{"compound": "cubic strontium titanium trioxide", "system": "+2.25% shear strain between [110] and [001]", "method": "DFT-r2SCAN", "remark": "without LO-TO splitting", "highest zone-center phonon frequency [cm⁻¹]": 545, "lab value": "unstrained SrTiO3 (cubic perovskite, Pm-3m): highest zone-centre phonon = 546.1 cm⁻¹ (single crystal, 300 K, FTIR reflectivity)"}
{"compound": "ScZnAlO4", "space_group": "R3m", "method": "mBJ", "calculated band gap [eV]": 4.84}